Task: estimate the DFT (r2SCAN) result for Hg₂Na₂Se₃ (space group C2/c).
Answer: volume 27.1 Å³/atom

Task: estimate the hybrid DFT (HSE06) result for CaCd₂P₂ (space group P3̄m1).
Answer: volume 22.5 Å³/atom
In the lab, CaCd2P2 (P-3m1) shows a volume of 22.28 Å³/atom (diffraction).

Task: estimate the DFT (r2SCAN) result for Al₃₅As₃₆Sn (space group P3̄m1).
Answer: volume 18.2 Å³/atom

Task: estimate the r²SCAN+rVV10 result for lead orthogermanate (space group P4₂/mbc).
Answer: volume 15.4 Å³/atom